Calculated properties

Ca$_{16}$ScSn$_{14}$O$_{46}$(NO$_{2}$) (P$\bar{1}$), ISPIN = 1 by r2SCANh -> formation energy -2.39 eV/atom
zinc tungsten oxide (P2/c) by HSE06+D3 -> formation energy -1.94 eV/atom; vs expt.: formation enthalpy = -293 kcal/mol (298 K)
LaAsSe (Pnma) by DFT (r2SCAN) -> formation energy -1.78 eV/atom
Mg$_{2}$FeAlTi$_{2}$(PO$_{4}$)$_{6}$ (R3) by r2SCAN+U -> formation energy -2.78 eV/atom
GaBi (P4/nmm) by r2SCAN+rVV10 -> formation energy 0.08 eV/atom
ordered Hg$_{0.5}$Cd$_{0.5}$Te$_{0.5}$Se$_{0.5}$ (R3m) by r2SCANh -> formation energy -0.48 eV/atom
PdTe$_{5}$ (P2/m) by DFT (r2SCAN) -> formation energy -0.13 eV/atom
SbAsS$_{3}$ (Pnma) by HSE06+D3 -> formation energy -0.19 eV/atom
MgHf(BO$_{3}$)$_{2}$ (R$\bar{3}$) by r2SCAN+rVV10 -> formation energy -3.11 eV/atom
InSiSe$_{3}$ (P$\bar{3}$1m) by optB86b-vdW -> formation energy -0.48 eV/atom
Pd$_{2}$Cu$_{13}$ (P$\bar{1}$) by DFT (r2SCAN) -> formation energy -0.04 eV/atom
Sc$_{8}$ReAu$_{2}$ (C2/m) by DFT (r2SCAN) -> formation energy -0.43 eV/atom
barium orthoarsenate (R$\bar{3}$m) by hybrid DFT (HSE06) -> formation energy -2.38 eV/atom; vs expt.: formation enthalpy = -819 kcal/mol, or -2.73 eV/atom (298 K)
Nb$_{3}$S$_{2}$ (I4/mmm) by r2SCAN+rVV10 -> formation energy -0.89 eV/atom
NaSbTe$_{2}$ (R$\bar{3}$m) by r2SCAN+rVV10 -> formation energy -0.54 eV/atom
Nb$_{2}$AlB$_{6}$ (P6/mmm) by r2SCAN+rVV10 -> formation energy -0.53 eV/atom
ZrCoBi (F-43m) by DFT (r2SCAN) -> formation energy -0.42 eV/atom
CaAuBi (F$\bar{4}$3m) by r2SCANh -> formation energy -0.83 eV/atom
Ti$_{4}$O (Pm$\bar{3}$m) by DFT (r2SCAN) -> formation energy -1.18 eV/atom
Ca$_{2}$CdSb$_{2}$ (Pnma) by DFT (r2SCAN) -> formation energy -0.97 eV/atom
La3LuSe6 (Pnnm) by DFT (r2SCAN) -> formation energy -2.30 eV/atom
L12 LaPb3 (Pm-3m) by DFT (r2SCAN) -> formation energy -0.55 eV/atom; vs expt.: formation enthalpy = -229.3 kJ/mol (300 K, direct isoperibol calorimetry)
Ge$_{6}$Sb$_{3}$Te$_{12}$F (Cm), ISPIN = 1 by r2SCAN+rVV10 -> formation energy -0.12 eV/atom
Sr2Ir3O8 (R-3m) by DFT (r2SCAN) -> formation energy -1.59 eV/atom